Computed values

At the DFT (PBE) level, C15 ScAl2 (Fd-3m) shows a mass density of 3.009 g/cm3, an average nearest-neighbor distance of 2.837 Å, a lattice parameter a of 7.587 Å and a mean Sc-site bond distance (CN = 16) of 3.180 Å. Measurements on it find a density of 3.017 g/cm³ (X-ray density) and a = 7.58 Å (powder XRD). According to SevenNet-0 (machine-learned potential), Nb3Mo2CN4 (Amm2) (biaxially strained by +1.5% in the (001) plane, cell otherwise fixed) has an energy relative to the unstrained structure of 11.29 meV/atom and a half-trace of the in-plane stress tensor (compression negative) of 10.73 GPa. At the MACE-MPA-0 (machine-learned potential) level, LiMg6InO8 (P4/mmm) (-0.75% (110) biaxial strain) shows an energy relative to the unstrained structure of 1.172 meV/atom and a half-trace of the in-plane stress tensor (compression negative) of -2.499 GPa. At the DFT (PBEsol) level, LaMnZn2 (P4/mmm) (-1% uniaxial strain along [100]) shows a volume of 18.3 A^3/atom. At the r2SCAN meta-GGA level, PtPdNi2Ge4 (Pm) shows a volume of 14.9 A^3/atom. At the PET-MAD-S 1.6 (machine-learned potential) level, In3BAs4 (Cm) shows a volume of 24.1 A^3/atom. According to HSE06 hybrid DFT, ZnPbSe2 (P4mm) has a calculated energy gap of 0.00 eV. At the LAK level, NiRh2 (I4/mmm) shows a DOS within ~0.2 eV of EF of 1.465 states/eV per atom and a mean magnitude of the group velocity on the Fermi surface of 3.992 10⁵ m/s. At the PET-OMAD-S (machine-learned potential) level, Sn2GeSi (P-4m2) shows a formation enthalpy of 0.09 eV atom⁻¹. According to DFT (PBEsol), ScAlN2 (Pna21) (-2.25% biaxial strain in the (100) plane) (remark: doubtful) has an electron effective mass m* of 0.94 m₀. At the DFT (PBE) level, Ga4AlSb5 (I-4) shows a hole conductivity effective mass (directional harmonic mean) of 0.059 m₀. According to DFT (PBEsol), CdZn3O4 (Pm) (uniaxial [010] strain of +1%) has a volume of 12.9 A^3/atom. At the DFT (PBEsol) level, B4N2AsP (P1) (+2% uniaxial deformation along [001], cell otherwise fixed) shows an average nearest-neighbor distance of 1.628 Å, a minimum first-shell coordination distance d_min of P of 1.898 Å and a d_max from P to its first coordination shell of 2.019 Å. According to DFT-LDA, WMoSe2Te2 (P-6m2) (+2.4% biaxial strain in the (0001) plane) has an energy relative to the unstrained structure of 15.04 meV/atom and a half-trace of the in-plane stress tensor (compression negative) of 4.497 GPa. At the AM05 level, HfSnO4 (P-4m2) (pressurized to 20 GPa) shows a volume of 10.2 A^3/atom. At the rigid-ion Morse (force field) level, MgZn3O4 (R3m) (-0.5% (10-10) biaxial strain) shows an energy relative to the unstrained structure of 0.323 meV/atom and a half-trace of the in-plane stress tensor (compression negative) of -0.866 GPa. According to rev-vdW-DF2, PtPdSe3S (P2_1) (uniaxial [010] strain of -3%) has a volume of 21.7 A^3/atom. According to PET-MAD-S 1.6 (machine-learned potential), InAl3P4 (Pm) (at 1.5 GPa) has a volume of 21.3 A^3/atom. According to DFT (PBE), LuAuSn (P6_3mc) (pressurized to 1.5 GPa) has a density of states at the Fermi level of 0.146 states/eV per atom. According to PBE0, HfTi2O6 (C222) has a calculated energy gap of 6.07 eV. At the DFT (PBEsol) level, TaC (P3m1) (pressurized to 2 GPa) shows a lattice parameter a of 3.391 Å, a length of lattice vector c of 27.33 Å, a mass density of 11.77 g/cm3, an average nearest-neighbor distance of 2.061 Å, a minimum first-shell coordination distance d_min of C of 2.047 Å and a d_max from C to its first coordination shell of 2.083 Å. Measurements on TaC (NaCl type, Fm-3m) at ambient pressure find a density of 14.5 g/cm³ (X-ray density). At the GLLB-SC level, GeSi2O6 (C222) (-0.8% uniaxial strain along [001]) shows a calculated smallest direct gap of 7.877 eV. At the DFT (PBE) level, Ni2Pd2Si3Ge (Pm) (with the lattice vectors of Pt2Pd2Si3Ge) shows an average nearest-neighbor distance of 2.430 Å and a mean Ni-site bond distance (CN = 10) of 2.703 Å. At the DFT (PBE) level, KLuS2 (R-3m) shows a calculated energy gap of 2.35 eV. Experimentally, it has an optical gap of 4.03 eV (at room temperature, by photoluminescence excitation, on Eu-doped single-crystalline platelets). According to DFT (PBEsol), zinc-blende ZnS (F-43m) has a formation enthalpy of -0.82 eV atom⁻¹. Measurements on it find a formation enthalpy of -49.2 kcal/mol (zinc blende, 298 K). At the DFT (PBEsol) level, VRuSi (P31m) shows a volume of 13.3 A^3/atom. At the revPBE level, Fe2RuNiB2 (Fmm2) (remark: doubtful: it includes the strain energy of another functional's geometry) shows a formation enthalpy of -0.18 eV atom⁻¹. According to DFT (PBEsol), YScInN3 (I4mm) (-3% (100) biaxial strain) has an energy relative to the unstrained structure of 28.96 meV/atom and a half-trace of the in-plane stress tensor (compression negative) of -12.54 GPa. According to PET-MAD-S 1.6 (machine-learned potential), SnSi5C6 (P3m1) has a minimum optical phonon frequency ω_min at the Γ point (imaginary modes negative) of 92.36 cm-1. At the HSE06@PBE level, MgZnO2 (Pmc2_1) (uniaxial [100] strain of -1.6%) shows a calculated smallest direct gap of 3.870 eV. Experimentally, MgZnO2 (alloy, P63mc) has a band gap of 4.5 eV (film). At the vdW-DF level, ZrVS4 (P-6m2) (with the lattice vectors of ZrMoS4) (remark: doubtful) shows a magnetic moment of 0.16 μB per atom. At the HSE06@PBE level, Sn2SSe3 (P3m1) (+2% (0001) biaxial strain) shows a calculated smallest direct gap of 1.157 eV.